formula; space group; case; functional; remark; result; experiment
CH4N2Se; Pmc21; -; r2SCAN+D3(BJ); -; hole eff. mass (directional harmonic avg.) 1.125 m_0; -
Ba3CoV2O9; P-3m1, #164; at the lattice parameters of Ba3CoNb2O9; DFT (r2SCAN); -; "nearest-neighbor distance averaged over all atoms 2.102 Å; average distance from the V site to its 6 nearest neighbors 1.965 Å"; -
ordered FeMn2In0.75Ga0.25; Pm-3m, #221; -; DFT (PBEsol); -; average volume per atom 13.3 Å³ per atom; -
Ni9ZnSn2; P4/mmm, #123; -; PET-OMat-S (machine-learned potential); -; "elastic modulus C44 97.60 GPa; VRH Poisson's ratio 0.317; longitudinal sound speed in the polycrystalline material 5.302 km s⁻¹; S-wave velocity of the polycrystalline material 2.747 km s⁻¹; elastic Debye temperature θD 395.5 K"; -
BSb; P42/mnm; +1.2% shear strain between [110] and [001]; hybrid DFT (HSE06); -; electron effective mass m* 0.34 m_0; -
Co5Pd2; C2/m, #12; -; DFT (PBEsol); -; average distance from the Pd site to its 12 nearest neighbors 2.559 Å; -
HfPt6Ge6; P6/mmm, #191; at the lattice parameters of HfCo6Ge6; DFT (r2SCAN); -; "nearest-neighbor distance averaged over all atoms 2.414 Å; average distance from the Pt site to its 10 nearest neighbors 2.485 Å"; -
LaMn2GeSi; I4mm; spins alternating (110) planes; mBEEF; -; calculated band gap 0.00 eV; -
Cu2SiSeS2; Cc; -; DFT (PBEsol); -; "volumetric mass density 4.585 g cm⁻³; nearest-neighbor distance averaged over all atoms 2.199 Å; lattice constant a 6.399 Å; b-axis lattice constant 11.20 Å; unit-cell parameter c 6.350 Å; conventional unit cell angle β 108.3 deg"; -
LiIrSi2O6; R3, #146; -; DFT (r2SCAN); -; B0 225 GPa; -
TlPtPO6; P312, #149; -; RPA@r2SCAN; -; ΔEf -1.18 eV/atom; -
chalcopyrite ZnSnP2; I-42d; -2% biaxial strain in the (001) plane; DFT (PBEsol); -; "median optical transition energy 3.827 eV; E_strained − E_unstrained 6.492 meV per atom; avg. in-plane stress (+ = tension) -2.331 GPa"; -
Ta2TiSiC4; P3m1, #156; -; optB86b-vdW; -; calculated band gap 0.00 eV; -
NbSnS2Se2; C2/m; -; r2SCAN+D3(BJ); -; average volume per atom 23.5 Å³ per atom; -
RbLi2SbCl6; R-3, #148; -; hybrid DFT (HSE06); -; calculated band gap 4.16 eV; -
KLaSn2O6; P4/mmm, #123; -; DFT (PBEsol); -; ΔEf -2.24 eV/atom; -
ordered ScSn0.75Ge0.25; Pmm2, #25; ε_[001] = -1%, uniaxial; DFT (r2SCAN); -; calculated band gap 0.00 eV; -
MnScSb2; P-3m1, #164; -; HSE12; -; "electronic DOS in a window of about ±0.2 eV centered on the Fermi energy 0.328 states/eV per atom; spin polarization near the Fermi level 76.13 %; maximum atom-resolved spin moment 4.481 μB"; -
Nb3Te2; I4/mmm, #139; ε_[110] = -1.5%, uniaxial; r2SCAN+D3(BJ); -; "electronic DOS in a window of about ±0.2 eV centered on the Fermi energy 0.444 states/eV per atom; E_strained − E_unstrained 3.418 meV per atom; σ (uniaxial, tension positive) -3.197 GPa"; -
monoclinic arsenic telluride; -; -2.4% biaxial strain parallel to (100); PET-OMat-S+D3(BJ) (machine-learned potential); -; "E_strained − E_unstrained 6.670 meV per atom; avg. in-plane stress (+ = tension) -1.657 GPa"; -
Zr2NiRu; Pmc21; -; DFT (PBEsol); -; electronic DOS in a window of about ±0.2 eV centered on the Fermi energy 0.577 states/eV per atom; -
SrMnBi2; I-4m2, #119; at 1.5 gigapascals; N12; -; average volume per atom 26.8 Å³ per atom; SrMnBi2 (I4/mmm) at ambient pressure: volume = 30.32 Å³/atom (diffraction)
V6RhGa; Pm-3, #200; (110)-plane biaxial strain: -2.25%, cell clamped out of plane; DFT (PBEsol); -; "electronic DOS in a window of about ±0.2 eV centered on the Fermi energy 1.056 states/eV per atom; E_strained − E_unstrained 21.75 meV per atom; avg. in-plane stress (+ = tension) -12.20 GPa"; -
GdSc2ZnN; P4/mmm; -; DFT (PBEsol); -; average volume per atom 18.2 Å³ per atom; -
beta-silver aluminate; -; -1% biaxial strain parallel to (001); hybrid DFT (HSE06); -; calculated band gap 2.42 eV; unstrained AgAlO2 (Pna21): band gap = 2.95 eV (powder)
Ta4Zr; I4/m, #87; -; DFT (r2SCAN); -; "lattice constant a 7.555 Å; unit-cell parameter c 3.335 Å; volumetric mass density 14.22 g cm⁻³; nearest-neighbor distance averaged over all atoms 2.878 Å"; -
ZnIn4P4S; R3m, #160; -; SevenNet-0 (machine-learned potential); -; "Voigt–Reuss–Hill shear modulus 26.56 GPa; isotropic Young's modulus in the Voigt–Reuss–Hill (VRH) scheme 68.63 GPa; elastic modulus C11 92.28 GPa; elastic modulus C12 37.60 GPa; elastic modulus C13 33.96 GPa; elastic modulus C33 99.11 GPa"; -
ordered W0.5Mo0.5AsBr; P3m1, #156; -1% biaxial strain parallel to (0001); r2SCAN+D3(BJ); -; average volume per atom 20.2 Å³ per atom; -
Tl4Se5Te; I4/m; -; MS1; doubtful: it includes the strain energy of another functional's geometry; ΔEf -0.18 eV/atom; -
C2N2S; Pbca, #61; (100)-plane biaxial strain: +3%, cell clamped out of plane; RS-DDH; -; calculated band gap 6.86 eV; -
Ba2PtNiO6; Fm-3m; -; DFT (r2SCAN); -; "lattice constant a 8.046 Å; volumetric mass density 7.961 g cm⁻³; nearest-neighbor distance averaged over all atoms 2.158 Å"; -
ZrCo2In; Fm-3m, #225; -; RPA@PBEsol; doubtful: it includes the strain energy of another functional's geometry; ΔEf -0.28 eV/atom; -